DFT results

Within MACE-MPA-0 (machine-learned potential), Sn4C3Ge (P3m1) (remark: doubtful: it includes the strain energy of another functional's geometry) is found to have an energy of formation of 0.69 eV per atom.
Within PET-MAD-S 1.6 (machine-learned potential), Mo3TiN4 (P-6m2) is found to have an energy of formation of -0.85 eV per atom.
Within DFT (PBEsol), a 2D slab of ordered Hf0.5Zr0.5SnSe4 (+2.4% uniaxial strain in its plane, at right angles to a shortest lattice vector) (remark: doubtful) is found to have a work function of 5.80 eV.
tetragonal BaTiO3 (P4mm) (+2% biaxial strain in the (001) plane) was studied in DFT (PBE), where its lattice constant a equals 4.071 Å, its lattice constant c equals 4.093 Å, its density equals 5.709 g/cm³, its mean distance to the nearest neighbour equals 2.111 Å, its shortest distance from Ba to its first shell of neighbours equals 2.826 Å and its longest distance from Ba to its first shell of neighbours equals 2.948 Å. As measured, unstrained BaTiO3 (tetragonal perovskite, P4mm) has a = 3.99, c = 4.03 Å (298 K, diffraction). As measured, unstrained BaTiO3 (tetragonal, P4mm) has a density of 6.08 g/cm³ (293 K).
Within SevenNet-l3i5 (machine-learned potential), YScTi2O7 (C2) is found to have a lowest optical phonon at the zone centre (negative if imaginary) of 107.2 cm⁻¹.
Within CHGNet 0.3.0 (machine-learned potential), B2 ZnAu (Pm-3m) is found to have a volume of 16.3 Å³ per atom. Experimentally, it has a volume of 15.48 Å³/atom (diffraction).
Within DFT (PBEsol), cadmium gallium selenide (I-4) (on the lattice of CdGa2S4) is found to have a mean distance to the nearest neighbour of 2.397 Å and a mean distance from the Se site to its 3 nearest neighbours of 2.438 Å.
ordered Sn0.25Ge0.25Si0.5O2 (Pm) (+2% biaxial strain in the (001) plane) was studied in DFT (r2SCAN), where its calculated band gap equals 2.79 eV.
Ru2Si (P6_3/mmc) (at 3 GPa) was studied in DFT-LDA, where its density of states within about 0.2 eV of the Fermi level equals 1.381 states/eV per atom and its largest spin moment on one atom equals 0.000 μB.
clausthalite (lead(II) selenide) was studied in CHGNet 0.3.0 (machine-learned potential), where its longitudinal speed of sound in a polycrystal equals 2.249 km/s, its transverse speed of sound in a polycrystal equals 0.730 km/s and its elastic Debye temperature equals 79.56 K. Measurements on PbSe (Fm-3m) find a longitudinal speed of sound of 3200 m/s, or 3.2 km/s (300 K, ultrasonic pulse-echo), a transverse speed of sound of 1.75 km/s (300 K, ultrasonic pulse-echo) and a Debye temperature of 141 K (rock-salt).
A sheet of NiO (-1% biaxial strain in its plane) was studied in hybrid DFT (HSE06) (remark: doubtful: the cells may be in different spin or electronic states, so their differences needn't come from the stated change), where its largest spin moment on one atom equals 0.000 μB.
wurtzite lithium fluoride was studied in B3LYP, where its calculated smallest direct gap equals 10.36 eV. As measured, LiF (Fm-3m) has a band gap of 14.2 eV (bulk).